VCrIr3Mn3 (P-6m2) by MACE-MPA-0 (machine-learned potential) => elastic constant C44 84.62 GPa, Poisson's ratio (Hill average) 0.260, longitudinal speed of sound in a polycrystal 4.908 km/s, transverse speed of sound in a polycrystal 2.793 km/s, elastic Debye temperature 394.2 K
tetragonal CaYPt$_2$ (P4/mmm, no. 123) by DFT-PBEsol => elastic Debye temperature 231.9 K
LaAgCuGa3 (P-6m2) by DFT-HSE06 => density of states within about 0.2 eV of the Fermi level 0.254 states/eV per atom
PbHg3TeSe3 (Cm) by DFT-r2SCAN => mean distance from the Pb site to its 4 nearest neighbours 3.031 Å
cubic Zr$_6$ZnAg (Pm$\bar{3}$, no. 200) by DFT-r2SCAN => electron-phonon coupling constant λ 0.979, electrons' mean free path at 300 K 2.114 nm
tetragonal CoNi$_4$Al$_5$ (P4/mmm, no. 123) by PET-OMat-S (machine-learned potential) => bulk modulus 160 GPa
tetragonal Be$_2$ZnHgS$_4$ (P$\bar{4}$2m, no. 111), (001) biaxial strain, ε = +0.5% by PET-OMAD-S (machine-learned potential) => volume 17.9 Å³/atom
tetragonal Fe2B (I4/mcm) by DFT-PBEsol => density of states within about 0.2 eV of the Fermi level 0.834 states/eV per atom, spin polarisation near the Fermi level -9.79 %, largest spin moment on one atom 1.697 μB; vs experiment: ordered moment 1.9 μB (tetragonal CuAl2-type, for Fe)
PbZn3O4 (P-4m2) by revTPSS => mean electron mass 0.18 m_e
rhombohedral CdZn$_4$S$_3$Te$_2$ (R3m, no. 160) by r²SCAN+rVV10+SOC => theoretical smallest direct gap 0.531 eV
Li2MgHgF6 (R3) by PET-MAD-S 1.6 (machine-learned potential) => elastic constant C44 24.58 GPa, Poisson's ratio (Hill average) 0.303, longitudinal speed of sound in a polycrystal 4.251 km/s, transverse speed of sound in a polycrystal 2.260 km/s, elastic Debye temperature 337.8 K
Au3AsSe4 (P-43m) by DFT-r2SCAN => density of states within about 0.2 eV of the Fermi level 0.514 states/eV per atom